DFT (PBEsol) predicts that Ge2Sn4SiC (Amm2) (-0.8% uniaxial strain along [100]) (remark: without LO-TO splitting) has a maximum zone-center phonon frequency (no LO-TO splitting) of 493 cm^-1. optB88-vdW predicts that Ti3PbB (Pm-3m) (remark: without LO-TO splitting) has a maximum zone-center phonon frequency (no LO-TO splitting) of 638 cm^-1. DFT (PBEsol) gives o-HfO2 (Pca2_1) (-0.5% uniaxial strain along [100]) (remark: without LO-TO splitting) a maximum zone-center phonon frequency (no LO-TO splitting) of 726 cm^-1. In the lab, unstrained HfO2 (monoclinic, P21/c) shows a highest zone-centre phonon of 774 cm⁻¹ (highest Raman-active mode, Raman spectroscopy). MACE-MPA-0 (machine-learned potential) gives TiTaZn2 (P4/mmm) (remark: without LO-TO splitting) a maximum zone-center phonon frequency (no LO-TO splitting) of 218 cm^-1. PET-MAD-S 1.6 (machine-learned potential) predicts that Sc6AgAuIn4 (I4/mmm) (remark: without LO-TO splitting) has a maximum zone-center phonon frequency (no LO-TO splitting) of 230 cm^-1. PET-OMAD-S+D3(BJ) (machine-learned potential) gives ZnO (-1% uniaxial strain along [1-100]) (remark: without LO-TO splitting) a maximum zone-center phonon frequency (no LO-TO splitting) of 541 cm^-1. Experimentally, unstrained ZnO (P63mc) has a highest zone-centre phonon of 551.7 cm⁻¹ (single crystal, 10 K, inelastic neutron scattering). DFT (PBEsol) gives NaY2AgSe4 (P2/m) (-2% uniaxial strain along [010]) (remark: without LO-TO splitting) a maximum zone-center phonon frequency (no LO-TO splitting) of 220 cm^-1. DFT (PBEsol) gives RuGa2 (Fddd) (at 3 GPa) (remark: without LO-TO splitting) a maximum zone-center phonon frequency (no LO-TO splitting) of 306 cm^-1.